Simulation summary

PET-OMat-S (machine-learned potential) predicts that ordered In0.5Ga1.5O3 [R3, #146] has a volume of 10.8 Å³/atom. vdW-DF-C09 gives yavapaiite-type SnBaP2O8 a volume of 13.7 Å³/atom. When SnBaP2O8 (C2/m) is measured, the volume is 14.13 Å³/atom (293 K, diffraction). PET-OMat-S (machine-learned potential) predicts that ordered Ta0.5Nb0.5C [R-3m, #166] (-1.5% biaxial strain in the (0001) plane) has a volume of 11.1 Å³/atom. SevenNet-0 (machine-learned potential) gives LuPb2AsO6 [P4/mmm] a volume of 13.8 Å³/atom. PET-OMat-S (machine-learned potential) gives HfTiO4 [Pc] (+0.75% uniaxial strain along [001]) a volume of 11.0 Å³/atom. PET-OMat-S (machine-learned potential) gives TaSbO5 [I4mm] (at 2.5 GPa) a volume of 18.5 Å³/atom. PBEsol+D3(BJ) predicts that clinopyroxene MgGeO3 [C2/c] (at 4.5 GPa) has a volume of 10.5 Å³/atom. In experiments on MgGeO3 (C2/c) at ambient pressure, the volume is 10.88 Å³/atom (293 K, diffraction). EAM (force field) predicts that fcc Au (+0.8% biaxial strain in the (001) plane) has a volume of 16.9 Å³/atom. In experiments on unstrained Au (Fm-3m), the volume is 16.88 Å³/atom (293 K, diffraction). DFT-PBE gives Al6Mn6Dy [Immm, #71] a volume of 14.6 Å³/atom. DFT (LDA) gives Y2MgTe4 [P-6m2, #187] (+2% biaxial strain in the (0001) plane) a volume of 39.3 Å³/atom. DFT-PBE predicts that ordered Ta0.5Nb0.5Se4 [P422, #89] (+0.8% biaxial strain in the (001) plane) has a volume of 23.6 Å³/atom. DFT-PBEsol predicts that SiC [Cm, #8] (+1.6% uniaxial strain along [010]) has a volume of 10.9 Å³/atom. In experiments on unstrained SiC (R3m), the volume is 10.35 Å³/atom (diffraction). PET-OMat-S (machine-learned potential) gives Ga4As3 [R-3m, #166] a volume of 20.0 Å³/atom. DFT-PBEsol predicts that monoclinic GaInO3 has a volume of 12.4 Å³/atom. When GaInO3 (P63/mmc) is measured, the volume is 11.42 Å³/atom (diffraction). PET-MAD-S 1.6 (machine-learned potential) predicts that AgKBr2 [P-3m1, #164] has a volume of 29.3 Å³/atom. PET-MAD-S 1.6+D3(BJ) (machine-learned potential) gives cubic Si3N4 a volume of 8.2 Å³/atom. In experiments on Si3N4 (P63/m), the volume is 10.40 Å³/atom (295 K, diffraction). PBE+D3(BJ) gives BiSbTe3 [C2/m, #12] a volume of 31.7 Å³/atom. rigid-ion Morse (force field) predicts that ordered Ge0.25Si0.75O2 [C2, #5] has a volume of 14.5 Å³/atom. Stillinger-Weber (force field) predicts that Cd5SSe2Te2 [R3m] has a volume of 29.5 Å³/atom. MACE-MPA-0 (machine-learned potential) predicts that ilmenite-type SnZnO3 [R-3, #148] has a volume of 11.9 Å³/atom. DFT-PBEsol gives ordered InP0.2As0.8 [Cm, #8] (-3% biaxial strain in the (001) plane) a volume of 26.8 Å³/atom. DFT-PBE gives Nb2FeCo3 [P63/mmc] a volume of 12.9 Å³/atom. DFT-PBE gives SnMn3C [P-4m2, #115] a volume of 12.1 Å³/atom. PBE+U gives AlEu2Ge3 [Pnma, #62] a volume of 25.1 Å³/atom. GFN1-xTB (tight binding) gives ordered Mg0.5Cd0.5Ga2O4 [F-43m, #216] (-2% uniaxial strain along [110]) a volume of 11.5 Å³/atom. rev-vdW-DF2 predicts that ordered Ta0.5Nb0.5Te2 [P-6m2, #187] (-2% biaxial strain in the (0001) plane) has a volume of 26.1 Å³/atom. rigid-ion Morse (force field) predicts that ordered Li2Mg0.5Zn0.5Si0.5Ge0.5O4 [Pm, #6] has a volume of 10.6 Å³/atom. AM05 gives ordered Hg0.375Zn0.625S [P3m1, #156] (+2% biaxial strain in the (0001) plane) a volume of 22.4 Å³/atom. PET-OMat-S (machine-learned potential) predicts that Co8W2NbTi [P3m1, #156] (+1.5% biaxial strain in the (11-20) plane) has a volume of 12.5 Å³/atom. DFT-PBE gives YBCO (YBa2Cu3O7) a volume of 13.8 Å³/atom. Experimentally, YBa2Cu3O7 (Pmmm) has a volume of 13.24 Å³/atom (diffraction). PET-OMat-S (machine-learned potential) predicts that NbLuO4 [P-4m2, #115] has a volume of 11.4 Å³/atom. SevenNet-l3i5 (machine-learned potential) gives ordered Ge1.5Si1.5N4 [P-6, #174] (-1% biaxial strain in the (0001) plane) a volume of 11.4 Å³/atom.